formula; space group; system; theory; result; expt.
NiAs-type NiSb; -; -; DFT-PBEsol; volume 16.8 Å3/atom; volume 17.28 Å³/atom (diffraction)
LaB6; Pm-3m; -2.4% biaxial strain in the (001) plane; DFT-r2SCAN; "ρ_ph(300 K) in the ab plane 5.841 uOhm cm; 300 K lattice-scattering resistivity along c 5.838 uOhm cm; electron-phonon mass enhancement parameter λ 0.209; conduction-electron mean free path at 300 K 28.45 nm"; "unstrained LaB6 (Pm-3m): resistivity 15 μΩ cm (300 K), electron–phonon coupling constant 0.33 (by McMillan's formula, from superconducting transition temperature); unstrained LaB6 (simple cubic, CsCl-type, Pm-3m): resistivity 15 μΩ cm (293 K)"